TiO2 (C2); DFT-PBEsol; calculated minimum direct band gap: 3.684 eV; vs measured: TiO2 (anatase, I41/amd): smallest direct gap = 3.98 eV (experiment quoted from earlier work)
HfZrO4 (P4/mmm); DFT-PBE; calculated minimum direct band gap: 3.436 eV
KLiNb2O6 (C2), (001) biaxial strain, ε = +1.6%; DFT-PBEsol; calculated minimum direct band gap: 3.487 eV
anatase HfO2; hybrid DFT (HSE06); calculated minimum direct band gap: 6.392 eV; vs measured: HfO2 (phase not stated): smallest direct gap = 5.9 eV
Ba3HfTi2O9 (Amm2); LAK; calculated minimum direct band gap: 3.455 eV
InGa3Al2P6 (P-4m2), (110) biaxial strain, ε = -1%; DFT (LDA); calculated minimum direct band gap: 1.228 eV
O3-NaRhO2, (0001) biaxial strain, ε = -3%; HSE06@PBE; calculated minimum direct band gap: 3.208 eV; vs measured: unstrained NaRhO2 (R-3m): band gap = 1.8 eV (298 K, UV-vis diffuse reflectance)
ScGe2SbS5, freestanding sheet, +1% in-plane biaxial strain; TPSS; calculated minimum direct band gap: 0.906 eV